Computed values

- distorted-rutile NbO2 (I41/a): r²SCAN clamped-ion permittivity ε∞ computed with the r2SCAN functional 9.69 [measured: electronic permittivity = 7.2 (low-temperature phase (distorted rutile), in the basal plane, 298 K, IR reflectance oscillator fit)]
- LiSb4Te7 (P-3m1): r²SCAN+rVV10 bulk modulus 32 GPa
- MgCdZn2S4 (I-4), (110) surface: r²SCAN surface formation energy 0.6 J/m^2
- AgBiOSe (P4/nmm): r²SCAN magnetic moment 0.0 μB per atom
- ordered Ge0.75Si0.25 (P-4m2): HSE06 theoretical bandgap 0.9 eV
- Gd2Ni2Al (Immm): r²SCAN theoretical density 8.02 g cm⁻³, E_hull (compound itself excluded from the hull) -12 meV atom⁻¹, atomisation energy per atom 4.64 eV atom⁻¹, DOS at EF 0.72 per eV per atom
- TiSnO4 (I41md): r²SCAN+rVV10 cell volume per atom 11 A^3/atom
- MgCd2Te3 (Cc): r²SCAN lattice thermal conductivity along the a axis at 300 K from the Boltzmann transport equation with r2SCAN 4.10 W m-1 K-1, lattice thermal conductivity along the b axis at 300 K (BTE, r2SCAN) 3.99 W m-1 K-1, r2SCAN BTE lattice thermal conductivity along c at 300 K 3.99 W m-1 K-1, Λ at κ_cum/κL = 0.5 (r2SCAN phonon BTE, 300 K) 186.9 nm, isotope-pure κph at T = 300 K, averaged over directions (BTE, r2SCAN) 4.04 W m-1 K-1, four-phonon contribution to the total scattering rate of heat-carrying phonons at 300 K (BTE, r2SCAN) 21.9 %
- Hf2ZnN (Cmcm): Meep, on r²SCAN dense L/S contrast of the mask 97.3 %, two-pitch best-focus delta of the mask 6.0 nm
- Mn2TeO6 (P42/mnm): r²SCAN Λ at κ_cum/κL = 0.5 (r2SCAN phonon BTE, 300 K) 30.2 nm, four-phonon contribution to the total scattering rate of heat-carrying phonons at 300 K (BTE, r2SCAN) 2.0 %
- Na2Ti6O13 (C2/m): G0W0 from r²SCAN theoretical minimum direct G0W0 band gap without excitonic effects 4.96 eV
- LiZr3In4 (I4/mmm): PBEsol shear modulus μ 49 GPa, E 125 GPa
- Gd3CuO6 (P-1): HSE06 theoretical bandgap 2.2 eV
- GeSe2 (Fdd2): HSE06 theoretical bandgap 2.5 eV [measured: GeSe2 (amorphous): optical gap = 2.1 eV (298 K)]
- C40 NbSi2: r²SCAN rms Fermi velocity 4.46 10⁵ m/s, plasma frequency along the a axis 3.11 eV, b-axis plasma energy ħω_p 3.11 eV, unscreened plasma frequency along c 4.02 eV
- Tl4SiS4 (Cc), (1 1 -1) facet: r²SCAN+rVV10 surface formation energy 0.2 J/m^2
- Pb(BF4)Cl (Pmn21), gap: HSE06: the Bethe-Salpeter equation (on r²SCAN's bands) S1 exciton binding energy (BSE) 0.936 eV, first bright exciton energy above S1 0.000 meV, energy spacing from the lowest singlet exciton (S1) to the first nondark one 0.000 meV, total oscillator strength per unit volume of the lowest-energy bright exciton 6.19 per nm³, polarization-maximized oscillator strength of the lowest bright excitonic transition 18.6 per nm³, E(S1) − E(T1) 300.3 meV
- HgGa2Se2 (R-3m), (0001) facet: r²SCAN+rVV10 surface formation energy 0.2 J/m^2
- α-CaAlF5 (C2/c): r²SCAN clamped-ion permittivity ε∞ computed with the r2SCAN functional 1.96
- Er3Ni6Sn5 (Immm), (011) surface, no spin: r²SCAN surface formation energy 1.2 J/m^2
- ZrSnSe4 (Imm2): rev-vdW-DF2 cell volume per atom 26 A^3/atom
- Li2SnSeS2 (Cmc21): derived from AMSET without the carriers' screening of phonons (r²SCAN's bands fitted to HSE06's, with spin-orbit coupling), and from the phonons' Boltzmann equation (r²SCAN+rVV10) peak p-type ZT at 600 K with the lattice thermal conductivity scaled from 300 K 0.11
- CuInCr4S8 (F-43m): r²SCAN maximum magnetic moment on an individual atom 2.70 Bohr magnetons, magnetization 0.00 T, energy change from FM to the most stable non-FM ordering -3 meV per magnetic atom [measured: ordered moment = 2.54 μB (A-site ordered spinel (breathing pyrochlore), for Cr, 2 K, powder neutron diffraction)]
- KGd2CuSe4 (Cmcm): r²SCAN maximum magnetic moment on an individual atom 6.98 Bohr magnetons, magnetization 0.00 T, energy change from FM to the most stable non-FM ordering -4 meV per magnetic atom
- Sc4TiN5 (I4/m), wavelength: 555, thickness: 200: PBEsol a* 1, b* -4, C* value in CIELAB colour space 4, solar absorptance αs (flat surface) 60 %, luminous transmittance in daylight (200 nm film) 1 %, width of the photon-energy range with indefinite permittivity 0.00 eV
- Cu2GaAlS4 (I-4), temperature: 300: Boltzmann equation in PET-MAD, on a structure that the potential relaxed and DFT didn't wave-like tunneling fraction of κL at 300 K from the Boltzmann transport equation with a machine learning potential 2.57 %, Γ_4ph/Γ_total of heat-carrying modes (300 K, BTE, ML potential) 15.7 %, thermal-conductivity-weighted median phonon mean free path at 300 K from the BTE with a machine-learning interatomic potential 205.2 nm, phonon thermal conductivity along a at 300 K from the BTE with MLIP force constants 5.46 W m-1 K-1, lattice thermal conductivity κb at 300 K from BTE calculations with an ML potential 5.46 W m-1 K-1, MLIP-based BTE lattice thermal conductivity along c at 300 K 5.49 W m-1 K-1
- wulfenite (PbMoO4) (I41/a): BSE on r²SCAN O K-edge XLD 0.59 Mb, Bethe-Salpeter exciton binding energy Eb of the first O 1s absorption peak 1.8 eV
- hexagonal BN: HSE06 theoretical bandgap 5.5 eV [measured: band gap = 5.97 eV (hexagonal, bulk)]
- rock-salt MgSe (Fm-3m): G0W0 from r²SCAN (with r²SCAN's spin-orbit coupling added) theoretical G0W0+SOC direct band gap 4.21 eV, theoretical G0W0+SOC direct–fundamental gap difference 0.79 eV
- Sb4Te3 (R-3m): Meep, on r²SCAN+rVV10 ER of the wire-grid polarizer (WGP) at 193 nm 10.9 dB, wire-grid transmission for the passed polarisation at 193 nm 23 %
- Mg2WPt9 (P4/mmm): r²SCAN magnetic moment 0.0 μB per atom
- Sr6BiAl(BO3)6 (R-3): r²SCAN cell volume per atom 12 A^3/atom